Simulation summary

1. Si: silicon with 2 O and 1 H added, in charge state −1, structure 27c57b: our DFT code (PBEsol) total energy change from the initial state -0.13 eV
2. Hg$_{2}$Br$_{2}$ClF (Cm, no. 8): r2SCAN+rVV10 ρ$_{calc}$ 6.52 g/cm^3, formation energy with respect to competing phases 44 meV per atom, E$_{coh}$ 1.96 eV/atom
3. Be ZIF with F at position 2 and N at 4 and 5: our DFT code (PBE-D4) bulk modulus under hydrostatic strain 14.8 GPa, low-frequency dielectric constant 1.91, mass density (ρ) 0.963 g/cm^3
4. boron monoselenide (R3m, no. 160): r2SCAN+rVV10 ρ$_{calc}$ 4.58 g/cm^3, formation energy with respect to competing phases 18 meV per atom, E$_{coh}$ 4.71 eV/atom
5. (010) Bi$_{5}$SbO$_{16}$P$_{2}$ surface (P2, no. 3): band alignment in G0W0 (on r2SCAN's bands) E$_{vac}$ − E$_{VBM}$ at the G0W0 level 8.25 eV, EA (G0W0, most stable surface) 5.59 eV
6. PdBaAs (P2$_{1}$3, no. 198): GGA-PBEsol formation energy from the elements -0.96 eV/atom
7. ZrS$_{2}$Br$_{2}$ (P-1, no. 2): HSE06+D3 cell volume per atom 25.0 Å³ per atom
8. Ba2IrGa (P21/m): r2SCAN meta-GGA ρ$_{calc}$ 6.73 g/cm^3, formation energy with respect to competing phases 60 meV per atom, E$_{coh}$ 3.91 eV/atom, Fermi-level density of states 0.66 per eV per atom
9. ScCuBaTe$_{3}$ (Cmcm, no. 63): HSE06 hybrid DFT calculated minimum vertical gap between the valence and conduction bands 1.25 eV
10. GaPtAc (P-62m, no. 189): r2SCAN meta-GGA formation energy from the elements -1.02 eV/atom
11. MOF-74(Mg) with 3 out of 6 Mg atoms replaced by Zn and F on the aromatic rings: our DFT code (PBE-D4) PH$_{3}$ binding energy 70.3 kJ/mol, mass density (ρ) 1.21 g/cm^3, D$_{f}$ 10 Å
12. zincblende zinc sulfide, neutral Zn vacancy (V$_{Zn}$), μ_Zn at the Zn-rich limit: r2SCAN meta-GGA E$_{form}$ 4.65 eV
13. Pt2InSn2 (P63/mmc): r2SCAN meta-GGA formation energy with respect to competing phases 28 meV per atom
14. VNbF$_{6}$ (P-1, no. 2): r2SCAN meta-GGA Wulff-averaged surface energy 0.46 J/m², area fraction of the dominant facet family in the Wulff shape 34 %, equilibrium morphology flatness 1.03, equilibrium crystal shape (ECS) elongation 1.08, sphericity Ψ of the equilibrium particle shape 0.80, formation energy E$_{f}$ of 5 nm NPs -3.135 eV/atom
15. Cr³⁺-doped Rb$_{2}$NaScF$_{6}$ at 7 GPa: VASP and PySCF (embedded CASSCF) ²E doublet excited-state energy 2.442 eV, E$_{abs}$(⁴T_2) 1.867 eV, Stokes shift of the ⁴T_2 emission 0.301 eV, energy of the emitted photon 1.566 eV
16. NbP (Fm-3m), (100) surface: r2SCAN+rVV10 γ$_{surf}$ 0.61 J/m²
17. LiAuI$_{4}$O$_{12}$ (C2, no. 5): HSE06 hybrid DFT calculated energy gap 3.65 eV
18. Al$_{2}$RaGe$_{2}$ (P-3m1, no. 164): r2SCAN meta-GGA net spin moment 0.00 μ_B/atom
19. MgAu2Ga (P63/mmc), (10-11) surface: r2SCAN meta-GGA γ$_{surf}$ 0.97 J/m²
20. (101) Nb$_{5}$Te$_{2}$S$_{2}$ surface (C2/m, no. 12): learned potential, on a structure that it relaxed and DFT didn't ΔE$_{ads}$ of H* (MLFF energy, MLFF-optimised geometry) 0.02 eV, ΔE$_{ads}$ of S* (MLFF energy, MLFF-optimised geometry) -0.99 eV, hydrogen adsorption energy minus sulfur adsorption energy with structures relaxed and evaluated by a machine-learning potential 1.02 eV
21. CdGa2SeS3 (P2): HSE06+D3 formation energy from the elements -0.80 eV/atom
22. (001) PbPt$_{2}$La$_{2}$ surface (P4/mbm, no. 127): RPBE ΔE_C (RPBE) 3.08 eV, RPBE adsorption energy of CH$_{3}$ 0.54 eV, RPBE-calculated ΔE$_{ads}$(C) − ΔE$_{ads}$(CH$_{3}$) 2.55 eV
23. WS2 with 20% MoS2, doped with 10^16.8 cm⁻³ Ta, grown at 1100 °C with anion share 0.6 and 10^−4 bar of hydrogen, annealed at 675 °C: VASP (PBEsol with hybrid band edges) (remark: hydrogen from H2 or its compound with the anion, whichever gives it the lower chemical potential) log₁₀(p/cm⁻³) 16.09, chemical potential excess over saturation -1.76 eV
24. PrTe2Se (Cmcm): optB86b-vdW cell volume per atom 29.3 Å³ per atom; vs experimental value: volume 28.49 Å³/atom (diffraction)